DFT results

1. Al$_3$PAsSb [Cm]: DFT-PBE V/N 25 Å3/atom
2. AgAsO$_3$ [C2/c], under +5.4% shear between [100] and [010]: DFT-PBE lowest ω$_{opt}$(Γ) (< 0 if imaginary) 32.03 cm^-1
3. Ge$_3$Si [R3m]: PET-OMat-S (machine-learned potential) (remark: without LO-TO splitting) highest optical phonon frequency at Γ 382 cm^-1
4. lanthanum lutetium scandium oxide (La$_4$LuSc$_3$O$_{12}$) [P$\bar{1}$], under uniaxial strain of -1% in the [001] direction: DFT (r2SCAN) directionally averaged hole effective mass (harmonic mean) 1.143 mₑ, E(ε) − E(0) 0.939 meV per atom, uniaxial stress (+ tensile, − compressive) -2.003 GPa
5. hafnium titanate [P2$_1$2$_1$2], -1% (001) biaxial strain: DFT-PBE directionally averaged hole effective mass (harmonic mean) 1.269 mₑ, E(ε) − E(0) 2.477 meV per atom, average in-plane stress (σ$_{xx}$ + σ$_{yy}$)/2 (tensile > 0) -3.300 GPa
6. strontium aluminum hafnium oxide (SrAl$_2$HfO$_6$) [Imm2]: PET-OMat-S (machine-learned potential) V/N 11 Å3/atom
7. RuO2 [I41/amd]: LAK (remark: doubtful: it includes the strain energy of another functional's geometry) formation enthalpy -1.1 eV/atom [measured: RuO2 (P42/mnm): formation enthalpy = -313.5 kJ/mol (298.15 K, solid-electrolyte emf with measured heat capacities)]
8. barium zirconium lead oxide (Ba$_2$ZrPbO$_6$) [P4/mmm]: DFT-PBE crystallographic density D$_x$ 7.066 g/cm3, mean nearest-neighbour (NN) spacing 2.298 Å, lattice parameter a 4.290 Å, unit cell dimension c 8.541 Å, avg. NN distance at the Pb site (6 neighbors) 2.162 Å
9. titanium zirconium nitride (TiZr$_5$N$_6$) [C2/m]: DFT-PBE avg. NN distance at the Ti site (6 neighbors) 2.232 Å
10. In$_5$GaP$_2$Sb$_4$ [Cm]: DFT-PBE lattice parameter a 23.32 Å, b-axis length 4.484 Å, unit cell dimension c 7.768 Å, crystallographic density D$_x$ 5.172 g/cm3, mean nearest-neighbour (NN) spacing 2.660 Å, ∠(a, c) of the conventional cell 109.4 degrees
11. ScGeSbTe$_4$ [I$\bar{4}$m2], -1.5% (001) biaxial strain: DFT-PBE V/N 30 Å3/atom
12. Si$_3$Sb$_4$ [P31c]: DFT-PBEsol formation enthalpy 0.3 eV/atom